Calculated properties

crystal; symmetry; method; result; expt.
MgNb2B6; P6/mmm; r2SCAN; formation energy -0.60 eV per atom; -
SiHFClI system; -; r²SCAN-D4; "lattice energy 44.2 kJ/mol; molar volume 74.5 cm³/mol; density 2.83 g/cm³"; -
Cu11Sb3 (copper antimonide); Amm2; r2SCAN; volume 14.0 Å³ per atom; volume = 13.92 Å³/atom (diffraction)
Ge PKA in GaP (ε = +2%); -; PBEsol Born-Oppenheimer dynamics; displacement threshold 8.89 eV; -
Ca2HgBr6 (calcium mercury bromide); C2/m; rev-vdW-DF2; density 4.45 g/cm³; -
Ca2P2Se6; P21/c; HSE06; calculated band gap 3.15 eV; -
NaInO2 (sodium indium oxide); I41/amd; r2SCAN; net magnetic moment 0.00 μB per atom; -
pyrite-type RhTe2; -; r2SCAN; formation energy -0.43 eV per atom; -
ThNi2H2; P6/mmm; r²SCAN+rVV10; calculated band gap 0.00 eV; -
Nd4O4Se3; Amm2; r2SCAN; volume 20.1 Å³ per atom; volume = 19.66 Å³/atom (293 K, diffraction)
Ca-Cu-Bi compound CaCuBi; P63/mmc; PBE; "density 6.81 g/cm³; energy above competing phases 43 meV/atom; cohesive energy 3.14 eV/atom; states at Fermi level 0.06 per eV per atom"; -
ZrO2: monoclinic ZrO2 with 2 C and 1 Y added, and 1 Zr removed, in charge state −1, structure 57606f; -; PBEsol; energy from the start -3.43 eV; -